LaPt4Ge12 (Im-3): calculated and measured properties

Lattice constant a. Calculations give 8.659 Å with DFT (r2SCAN). Measurements give 8.623 Å.

Debye temperature. Calculations give 202 K with DFT (r2SCAN). Experiment gives 209 K (polycrystal, calorimetric, T^3 term of heat capacity at 3-10 K).

Superconducting temperature. Calculations give 12 K with r2SCAN, by Allen and Dynes formula, 11 K with r2SCAN, by McMillan's formula and 12 K with DFT (r2SCAN). In the lab it is 8.3 K (single crystal), 8.2 K (by resistivity and heat capacity, on a single crystal) and 8.27 K (filled skutterudite).

Band gap. Calculations give 0.00 eV with DFT (r2SCAN). Measurements give 0 eV (a metal, no gap).